formula, symmetry, system, method, remark, result, expt.
TiCo7Al6, P4/mmm, -, PET-OMat-S (machine-learned potential), -, VRH shear modulus G 85.64 GPa; Young's modulus (Voigt–Reuss–Hill average) 220.5 GPa; elastic stiffness c11 233.2 GPa; elastic stiffness c12 137.7 GPa; elastic stiffness c13 141.9 GPa; elastic stiffness c33 245.8 GPa, -
HfZrS4, C2/m, "sheet, 1 layer thick", LDA, -, calculated band gap 0.95 eV, -
K2TlBi3S6, C2/m, -, PBEsol, doubtful: it relaxed to a cell whose proportions differ from the given one's by over 8%, cell volume per atom 26.4 Å³ per atom, -
SnSi2O6, C222, -, WC, -, electron effective mass 1.21 m0, -
SnGe2Se2Te, P3m1, "(11-20) facet, 6.2 Å thick layer", HSE06@PBE, -, calculated minimum direct band gap 1.309 eV, -
NaCaLaI6, P312, "(11-20) surface, 11.9 Å film", PBE, -, calculated minimum direct band gap 2.517 eV, -
MgCd2Zn3O6, R3, -, PBEsol, -, "polycrystalline P-wave velocity 5.283 km/s; speed of sound (shear waves, polycrystal) 2.305 km/s; θ_D from elastic constants 328.7 K", -
Nb4CN2, I4/mmm, "(100) facet, 6.6 Å thick layer", PET-OMAD-S (machine-learned potential), -, surface formation energy 1.63 J m-2, -
In2Al2S5O, C2, "Sn substituting for In, 25% Sn", r2SCAN, doubtful, calculated widest gap in the density of states around E_F 0.633 eV, -
lanthanum aluminate (LaAlO3), Cmcm, "Al-site Mg (Mg_Al) (site 2 of 2), site fraction 1/6", r2SCAN, -, unit cell dimension a 12.37 Å; unit-cell edge length b 7.040 Å; c lattice constant 10.23 Å; average distance from the impurity site to the 4 nearest atoms 1.931 Å; relative change in volume per atom 0.482 %, -
MgZn2Te3, P3m1, "(11-20) surface, 4.4 Å film", PBEsol, -, surface formation energy 0.28 J m-2, -
PbSnSSe, R3m, -, PET-OMAD-S (machine-learned potential), -, VRH shear modulus G 24.59 GPa; Young's modulus (Voigt–Reuss–Hill average) 63.82 GPa; elastic stiffness c11 85.29 GPa; elastic stiffness c12 29.89 GPa; elastic stiffness c13 43.98 GPa; elastic stiffness c33 67.27 GPa, -
rutile vanadium dioxide, -, -, PBEsol, doubtful, "near-Fermi-level density of states (DOS, window half-width ≈ 0.2 eV) 0.794 states/eV per atom", -
In3Ga2AlP6, P3m1, "neutral native Ga interstitial (Ga_i), pure-element reservoirs, 36-atom supercell", PBEsol, -, ΔE_f 2.72 eV, -
TiNiSi2, Pmmm, "Fe substituting for Ni, 1 in 8", r2SCAN, -, "near-Fermi-level density of states (DOS, window half-width ≈ 0.4 eV) 0.517 states/eV per atom", -
orthorhombic platinum silicide, -, -, optB88-vdW, -, "near-Fermi-level density of states (DOS, window half-width ≈ 0.2 eV) 0.223 states/eV per atom", -
zinc-blende gallium phosphide, -, "neutral O interstitial (O_i), 32-site supercell, μ_Ga at the Ga-rich limit", LDA, doubtful: it includes the strain energy of another functional's geometry, ΔE_f -1.48 eV, -
ZrTiN2, P4/mmm, -, PBE, -, "near-Fermi-level density of states (DOS, window half-width ≈ 0.4 eV) 0.403 states/eV per atom", -
Mn4Cu, R-3m, "(10-11) facet, 8.5 Å thick layer", PBEsol, doubtful, work function Φ 4.52 eV, -
CuZn, R-3m, "(10-10) facet, 4.5 Å thick layer", PBEsol, -, surface formation energy 1.32 J m-2, -
GeSi11, P-4m2, "Al substituting for Si (site 3 of 6), 9.09% Al", PBEsol, -, calculated energy separation between the highest filled and lowest empty states 0.000 eV, -
cubic boron nitride, -, "(110) facet, 10.3 Å thick layer", PBEsol, -, conduction band minimum below the vacuum level 4.27 eV, "BN (cubic, F-43m): electron affinity = -0.3 eV"
AlAg, P4/mmm, -, MACE-MPA-0 (machine-learned potential), -, cell volume per atom 16.8 Å³ per atom, AlAg (R-3m): volume = 17.18 Å³/atom (diffraction)
tantalum disulfide (TaS2), -, sheet, PBE, -, work function Φ 5.02 eV, -
Ga2Al2N2AsP, P2, -, PBE, -, highest Γ-point phonon frequency of the simulation cell 524.5 cm^-1; alloy formation enthalpy from the P2221 parent compounds GaAlNAs and GaAlNP 5.100 meV per atom, -
Mo3WPt6Au6, I4mm, -, PBEsol, doubtful: it includes the strain energy of another functional's geometry, formation energy 0.26 eV/atom, -
MoW2O9, Cmmm, -, PBEsol, -, cell volume per atom 14.9 Å³ per atom, -
CaGeSi, R3m, "(11-20) surface, 7.8 Å film", PBE+D3(BJ), -, work function Φ 3.21 eV, -
TiSi2O6, C222, "O-site N (N_O) (next to 2 Si), dopant: N, 16.7%", PBEsol, -, unit cell dimension a 5.213 Å; unit-cell edge length b 9.390 Å; c lattice constant 5.906 Å; average distance from the impurity site to the 2 nearest atoms 1.683 Å; relative change in volume per atom 2.361 %, -
Hf2Zr3NbN6, P3m1, -, r2SCAN, -, "near-Fermi-level density of states (DOS, window half-width ≈ 0.4 eV) 0.266 states/eV per atom", -
carbon (C), R-3m, "sheet, 4-layer slab", rev-vdW-DF2, doubtful, work function Φ 4.44 eV, "C (graphene, P63/mmc): work function = 4.6 eV (monolayer)"
CdZnS2, R3m, "(11-20) surface, 4.0 Å film", PBE0@PBE, -, ionisation energy 7.24 eV, -